Computed values

- Ba$_{2}$S$_{3}$ in I4$_{1}$md: r2SCAN lattice constant a 6.013 Å, lattice constant c 16.11 Å, density 4.230 g/cm³, mean distance to the nearest neighbour 2.702 Å, shortest distance between two atoms 2.099 Å; vs experimental value: a = 6.112, c = 15.95 Å (experimental cell quoted from ICSD 70058), density = 4.13 g/cm³ (single crystal, X-ray density, X-ray diffraction)